Computed values

- tetragonal BaMgAgGe₂ in I4̄m2, tetragonal: HSE (remark: doubtful: it includes the strain energy of another functional's geometry) formation energy -0.45 eV per atom
- tetragonal Mg₂ScPt₃ in P4/mmm, tetragonal: r²SCAN formation energy -1.06 eV per atom
- monoclinic SrZn₂Ge₂ in C2/m, monoclinic: vdW-DF-cx (remark: doubtful: it includes the strain energy of another functional's geometry) formation energy -0.42 eV per atom
- monoclinic SrP in C2/m, monoclinic: PET-OMAD-S (machine-learned potential) formation energy -0.88 eV per atom
- tetragonal Ti₂Hg in I4/mmm, tetragonal: rVV10 formation energy -0.03 eV per atom
- trigonal TeSbI in P3m1, trigonal: vdW-DF3-opt1 formation energy -0.40 eV per atom; vs experiment: TeSbI (C2/m): formation enthalpy -55.9 kJ/mol (at 298 K, by electromotive force measurements)
- tetragonal SrScAg₂ in P4/mmm, tetragonal: r²SCAN formation energy -0.22 eV per atom
- KLiGa2S4 in I-4: GGA-PBEsol formation energy -0.98 eV per atom
- hexagonal Zn₃Ag in P6̄m2, hexagonal: PET-MAD-S 1.6 (machine-learned potential) formation energy -0.03 eV per atom; vs experiment: Zn3Ag (P63/mmc): formation enthalpy -21.8 kJ/mol (298 K)
- cubic YZrSn₄ in F4̄3m, cubic: GGA-PBEsol formation energy -0.05 eV per atom
- tetragonal GaTiO in P4/nmm, tetragonal: OFR2 formation energy -1.23 eV per atom
- tetragonal Rb₂PoBr₆ in I4/m, tetragonal: LAK formation energy -1.41 eV per atom
- tetragonal Zr₂RuZn in P4/mmm, tetragonal: LDA formation energy -0.45 eV per atom
- C15 LaPt₂ in Fd3̄m, cubic: rVV10 formation energy -1.08 eV per atom
- Ti6BSb2 in P-62m: r2SCAN+rVV10 formation energy -0.63 eV per atom
- rhombohedral MgSc₂GeO₆ in R3, rhombohedral: GGA-PBEsol formation energy -2.88 eV per atom
- triclinic MnCr₂S₄ in P1̄, triclinic: AM05 (remark: doubtful: it includes the strain energy of another functional's geometry) formation energy -0.58 eV per atom
- BaCuSn3 in I4mm: r²SCAN formation energy -0.42 eV per atom
- trigonal MgTiCu₂Ga₂ in P3̄m1, trigonal: GGA-PBEsol formation energy -0.32 eV per atom
- monoclinic AgCdBi in C2/m, monoclinic: HSE formation energy 0.03 eV per atom
- hexagonal Ta₂ZrN₃ in P6̄2c, hexagonal: HSE (remark: doubtful: it includes the strain energy of another functional's geometry) formation energy -1.41 eV per atom
- rhombohedral ordered ScSbS₁.₅Te₁.₅ in R3̄m, rhombohedral: optB88-vdW (remark: doubtful: it includes the strain energy of another functional's geometry) formation energy -1.04 eV per atom
- monoclinic ZrPt₃S₃Se₅ in Pm, monoclinic: PET-OMAD-S+D3(BJ) (machine-learned potential) (remark: doubtful: it relaxed to a cell whose proportions differ from the given one's by over 8%) formation energy -0.65 eV per atom
- orthorhombic Ti₃V₂WRh₃Ga₃ in Imm2, orthorhombic: r²SCAN formation energy -0.54 eV per atom
- rhombohedral In₂PBi in R3m, rhombohedral: LDA formation energy 0.00 eV per atom
- La2AsSb in P4/mmm: TM formation energy -1.41 eV per atom
- BaLa2Cd in P4mm: WC formation energy -0.12 eV per atom
- Ta3Ni in Pm-3n: HSE formation energy -0.04 eV per atom
- MoRuHg in I4mm: optB88-vdW formation energy 0.29 eV per atom
- orthorhombic TaAlPt₃ in Cmcm, orthorhombic: optB88-vdW (remark: doubtful: it includes the strain energy of another functional's geometry) formation energy -0.78 eV per atom
- IrZn2 in P-62m: HSE formation energy -0.20 eV per atom
- NaGaSe2 in I-42d: PET-MAD-S 1.6 (machine-learned potential) formation energy -1.02 eV per atom